Lattice thermal conductivity at 300 K: theory against experiment

InP (F-43m): calculated: Boltzmann equation in PET-MAD, on a structure that the potential relaxed and DFT didn't, by the Boltzmann equation in a learned potential 67.03 W/(m K) | experiment: 0.68 W/(cm K), or 68 W/(m K) (thermal conductivity, 300 K, n-type); 70 W/(m K) (thermal conductivity, cubic)
MnPS3 (C2/m): calculated: r²SCAN+rVV10 5 W/(m K) | experiment: 1.1 W/(m K) (thermal conductivity, single crystal, along c, 300 K, time-resolved magneto-optical Kerr effect)
tetragonal TlSe: calculated: Boltzmann equation in r²SCAN+rVV10 0.56 W/(m K); r²SCAN+rVV10 0.56 W/(m K) | experiment: 0.62 W/(m K) (thermal conductivity, 295 K, less the electrons' part, lattice part); 0.5 W/(m K) (thermal conductivity, 300 K)
orthorhombic CaTiO3 (Pnma): calculated: Boltzmann equation in PBEsol 3.27 W/(m K); Boltzmann equation in PET-MAD, on a structure that the potential relaxed and DFT didn't, by the Boltzmann equation in a learned potential 4.52 W/(m K); Boltzmann equation in the hybrid HSE06, by the Boltzmann equation in HSE06 3.01 W/(m K); Boltzmann equation in the hybrid HSE06 3.01 W/(m K); Boltzmann equation in r²SCAN 3.19 W/(m K) | experiment: 4.7 W/(m K) (thermal conductivity, 298 K); 0.0439 W/(cm K), or 4.39 W/(m K) (thermal conductivity, 335.2 K)
wurtzite CdS (P63mc): calculated: Boltzmann equation in r²SCAN 13.2 W/(m K); DFT (PBEsol) 14.11 W/(m K); DFT (r2SCAN) 14.74 W/(m K); Boltzmann equation in PBEsol 12.61 W/(m K); Boltzmann equation in r²SCAN+rVV10 10.7 W/(m K); PET-MAD-S 1.6 (machine-learned potential) 12.54 W/(m K); PET-MAD-S 1.6+D3(BJ) (machine-learned potential) 11.24 W/(m K); Boltzmann equation in the hybrid HSE06, by the Boltzmann equation in HSE06 16.7 W/(m K) | experiment: 20 W/(m K) (thermal conductivity, 300 K, approximate); 15.91 W/(m K) (thermal conductivity, 298 K)
Cu2SiS3 (Cc): calculated: Boltzmann equation in PET-MAD, on a structure that the potential relaxed and DFT didn't, by the Boltzmann equation in a learned potential 2.83 W/(m K) | experiment: 1.2 W/(m K) (thermal conductivity, low-temperature allotrope, polycrystal, 298 K)
Bi4Si3O12 (I-43d): calculated: Boltzmann equation in PET-MAD, on a structure that the potential relaxed and DFT didn't, by the Boltzmann equation in a learned potential 2.35 W/(m K) | experiment: 2.82 W/(m K) (thermal conductivity, ceramic, sintered at 900 °C); 3.29 W/(m K) (thermal conductivity, single crystal, 298 K, thermal diffusivity and specific heat)
Ni3Si (Pm-3m): calculated: DFT (r2SCAN) 12 W/(m K) | experiment: 18.2 W/(m K) (thermal conductivity, 293 K)